According to PBE+U, perovskite CrMn₂O₆Sb has a largest spin moment on one atom of 4.620 μB. In experiments on CrMn2O6Sb (P21/c), the ordered moment is 4.8 μB (for Mn, 2 K, neutron powder diffraction).
According to LDA, NV₂ in P3̄m1, no. 164 has a volume of 10 Å³/atom.
According to PBE, CdSe₆Si₂Zn in R3, no. 146 has a mean electron mass of 0.09 m_e.
According to PBEsol, B2 MgSc in Pm-3m (started as Pmma) has a density of states within about 0.4 eV of the Fermi level of 1.106 states/eV per atom and an energy relative to the CuPt type structure of -57.32 meV/atom.